First-principles data

compound & space group & system & functional & cell volume per atom [Å³/atom] & observed \\
\hline
GeBiSe & C2/m, monoclinic & - & rev-vdW-DF2 & 29.7 & - \\
Zr$_2$TaVGe$_2$ & Immm, orthorhombic & - & SG4 & 17.3 & - \\
manganese gallium selenide & I$\bar{4}$, tetragonal & -0.5% uniaxial deformation along [001] & MACE-MPA-0 (machine-learned potential) & 25.7 & unstrained MnGa2Se4 (I-4): volume = 24.76 Å³/atom (diffraction) \\
Ga6AsBi5 & R3 & - & PET-OMAD-S (machine-learned potential) & 29.9 & - \\
Nb$_6$C & P$\bar{3}$1m, trigonal & - & MS-PBEl & 16.7 & - \\
Ti$_7$Mo$_6$ & R$\bar{3}$m, rhombohedral & - & EAM (force field) & 17.8 & - \\
ScIr2Cd & Fm-3m & - & MS2 & 16.2 & - \\
tetragonal silver indium selenide & - & - & PBEsol & 27.2 & volume = 27.27 Å³/atom (diffraction) \\
silver tetraiodozincate & Aem2, orthorhombic & - & PBEsol & 33.8 & - \\
NaLi$_2$AcBi$_2$ & P$\bar{3}$m1, trigonal & - & SevenNet-0 (machine-learned potential) & 27.5 & - \\
Mg3CdHf4Co6 & Pm & - & HSE06 & 15.9 & - \\
HfTaS2Se2 & P-3m1 & - & rVV10 & 22.7 & - \\